Computed values

According to HSE06@PBE, HfSnSi2O8 (I-4m2) (-1.5% [001] uniaxial strain) has a computed lowest direct band-gap energy E_dir of 4.863 eV. According to LDA, GePb5 (P3m1) (remark: doubtful: it includes the strain energy of another functional's geometry) has a formation energy from the elements of 0.31 eV atom⁻¹. At the WC level, CaCd2 (Imma) shows a volume per atom of 25.0 Å³/atom. According to PBE, NbZrTa2O8 (P-4m2) (remark: doubtful) has a density of states within about 0.4 eV of the Fermi energy of 0.684 states/eV per atom. According to PBEsol, MnS (R-3m) (biaxially strained by +3.6% in the (0001) plane, cell otherwise fixed) has a net magnetic moment μ of 0.00 μ_B/atom. At the r²SCAN level, NbNO5 (P4/nmm) shows a hole eff. mass (directional harmonic avg.) of 2.100 m₀. According to PBEsol, YCo3 (R-3m) (-0.8% biaxial strain in the (0001) plane) has a cell parameter a of 4.847 Å, a unit-cell edge length c of 24.16 Å, a ρ_calc of 8.075 g/cc, a mean nearest-neighbour distance of 2.502 Å, a minimum distance from Y to its nearest neighbors of 2.799 Å and a first-shell Y bond distance (max.) of 3.373 Å. In experiments on unstrained YCo3 (R-3m), a = 5.018, c = 24.384 Å (diffraction). According to PBEsol, KInOSe (Pmm2) has a cell parameter a of 3.584 Å, a cell parameter along the b axis of 4.180 Å, a unit-cell edge length c of 6.824 Å, a ρ_calc of 4.044 g/cc, a mean nearest-neighbour distance of 2.356 Å and a minimum distance from In to its nearest neighbors of 2.125 Å. According to revPBE, Be3CdO4 (I-42m) has a computed lowest direct band-gap energy E_dir of 3.099 eV. According to r²SCAN, tetragonal MgF2 (at a pressure of 2.5 GPa) has a volume per atom of 10.5 Å³/atom. As measured, MgF2 (P42/mnm) at ambient pressure has a volume of 10.88 Å³/atom (diffraction). At the rev-vdW-DF2 level, ReO3-type WO3 (-1% [001] uniaxial strain) shows a computed lowest direct band-gap energy E_dir of 1.777 eV. When unstrained WO3 (P21/c) is measured, the smallest direct gap is 3.5 eV (direct optical gap, photoelectrochemical). At the RPBE level, ordered KI0.5Br0.5 (P4/mmm) shows an effective mass of electrons of 0.40 m₀. At the PET-OMAD-S (machine-learned potential) level, alpha-Sn (Fd-3m) (-0.8% [001] uniaxial strain) shows a volume per atom of 34.7 Å³/atom. In the lab, unstrained Sn (Fd-3m) shows a volume of 34.19 Å³/atom (diffraction). At the rev-vdW-DF2 level, SnNb2S6 (P-3m1) shows a formation energy from the elements of -0.94 eV atom⁻¹. At the r²SCAN level, AlCNi3 (Pm-3m) shows a density of states within about 0.2 eV of the Fermi energy of 0.391 states/eV per atom. According to PBE, La11Co4In9 (Cmmm) has a net magnetic moment μ of 0.00 μ_B/atom. At the GLLB-SC level, ordered GaSe0.5S0.5 (P-6m2) (biaxially strained by -3.6% in the (0001) plane, cell otherwise fixed) (remark: doubtful) shows an effective mass of electrons of 0.46 m₀. At the Stillinger-Weber (force field) level, ordered ZnS0.5Se0.5 (P-4m2) (ordered P-4m2 structure with 33% unlike-atom pairs) shows a volume per atom of 21.3 Å³/atom. According to HSE06@PBE, SiO2 (Ama2) (biaxially strained by +2% in the (100) plane, cell otherwise fixed) has a computed bandgap energy of 7.38 eV. Experiment gives unstrained SiO2 (α-quartz, P3121) a band gap of 8.9 eV. At the CHGNet 0.3.0 (machine-learned potential) level, Si5C3Ge2 (R3m) (at 10 GPa) (remark: doubtful: it relaxed to a cell whose proportions differ from the given one's by over 8%) shows a volume per atom of 12.6 Å³/atom. At the SevenNet-l3i5 (machine-learned potential) level, PbSi3C3Sn (P3m1) (remark: doubtful: it relaxed to a cell whose proportions differ from the given one's by over 8%) shows a bulk modulus K of 100 GPa. At the LDA level, wurtzite MgTe ((11-20)-plane biaxial strain: +1.6%) shows a volume per atom of 33.6 Å³/atom. In the lab, unstrained MgTe (P63mc) shows a volume of 32.42 Å³/atom (diffraction). At the AM05 level, Li2TaNbO6 (R3) (+2.4% biaxial strain in the (0001) plane, other dimensions held) shows a hole eff. mass (directional harmonic avg.) of 2.169 m₀, an energy difference ΔE with respect to the unstrained lattice of 9.066 meV atom⁻¹ and a half-trace of the in-plane stress tensor (compression negative) of 5.267 GPa. At the MACE-MPA-0 (machine-learned potential) level, AgCuAl (P3m1) (at a pressure of 9 GPa) shows a lowest zone-center optical phonon frequency (negative if imaginary) of 89.14 cm^-1.